Computed values

Formula & Symmetry & System & Theory & Result & measured \\
\hline
marcasite-type RuAs2 & Pnnm & - & MS2 & computed smallest direct gap 0.977 eV & - \\
MgZnO2 & R3m & +1.2% biaxial strain in the (10-10) plane & GW (G₀W₀@r²SCAN) & computed smallest direct gap 3.609 eV & MgZnO2 (alloy, P63mc): band gap 4.5 eV (film) \\
AsCdNTh & R3̄m, #166 & uniaxial strain ε = +0.75% along [112̄0] & revPBE0+SOC & computed smallest direct gap 1.792 eV; energy relative to the unstrained cell 0.445 meV/atom; uniaxial stress, positive in tension 0.908 GPa & - \\
monoclinic GaTe & C2/m, #12 & - & rVV10 & computed smallest direct gap 0.427 eV & band gap 1.8 eV (layered, 0 K) \\
Al₅C₃N & P6₃mc, #186 & -3% isotropic strain within the (101̄0) plane & GW (G₀W₀@PBEsol) & computed smallest direct gap 2.190 eV & - \\
CsLiMgTe₂ & C2/m, #12 & - & PBEsol+D3(BJ) & computed smallest direct gap 2.194 eV & - \\
MgSe₄SiTl₂ & I4̄2m, #121 & - & CAM-B3LYP & computed smallest direct gap 3.556 eV & - \\
BNaO₄Ti & I4̄, #82 & - & HISS & computed smallest direct gap 6.972 eV; shear modulus (Hill average) 39.50 GPa; Young's modulus (Hill average) 99.07 GPa; elastic constant C11 128.2 GPa; elastic constant C12 27.34 GPa; elastic constant C13 42.50 GPa & - \\
NaO₄RbSe & I4̄, #82 & - & HSE & computed smallest direct gap 5.781 eV & - \\
Ga₄HgP₄Se & R3m, #160 & +0.75% isotropic strain within the (0001) plane & DD-r²SCANH+SOC & computed smallest direct gap 1.609 eV & - \\
OsGa3 & P42/mnm & - & HSE & computed smallest direct gap 1.514 eV & - \\
LiScSe₂ & P3̄m1, #164 & - & HSE & computed smallest direct gap 2.980 eV & - \\
O₃S & Pnna, #52 & - & optB88-vdW & computed smallest direct gap 2.539 eV & - \\
BiKSeTe & R3m, #160 & - & r²SCAN & computed smallest direct gap 1.690 eV & - \\
Al₃AsSb₂ & I4̄m2, #119 & -3.6% isotropic strain within the (001) plane & DD-RSH-CAM & computed smallest direct gap 1.525 eV & - \\
InN₂Sc & I4₁/amd, #141 & +1.5% isotropic strain within the (001) plane & revTPSS & computed smallest direct gap 1.742 eV & - \\